Simulation summary

Formula, Space group, System, observed, Theory, Remark, Result
SnHf3Se8, P-3m1, -, -, LDA, -, density of states within about 0.4 eV of the Fermi level 0.198 states/eV per atom
L10 AuPd, -, "(110) surface plane, 12.0 Å film", -, GGA-PBE, doubtful, density of states within about 0.2 eV of the Fermi level 0.710 states/eV per atom
ZnNa6Se3S, P6_3mc, -, -, GGA-PBEsol, -, formation energy -1.01 eV per atom
NiFe2, Immm, -, -, GGA-PBEsol, -, lattice constant a 2.512 Å; lattice constant b 3.377 Å; lattice constant c 7.819 Å
HfTi2CN2, P-3m1, "(10-10) surface plane, 5.3 Å film", -, WC, -, density of states within about 0.2 eV of the Fermi level 0.521 states/eV per atom
ordered Hf0.5Zr0.5, P-6m2, "Sc substituting for Hf, 1 in 18", -, GGA-PBEsol, -, density of states within about 0.4 eV of the Fermi level 0.968 states/eV per atom
clinopyroxene MgGeO3, C2/c, "(001) surface plane, 7.7 Å film", "bulk MgGeO3 (Pbca): optical gap 5.68 eV (polycrystal, 295 K, diffuse reflectance)", PBE+D3(BJ), -, calculated smallest direct gap 1.645 eV
B2O3, R-3c, "two-dimensional crystal, 2 layers", -, r²SCAN+rVV10, -, hole mass (harmonic mean over directions) 1.224 m_e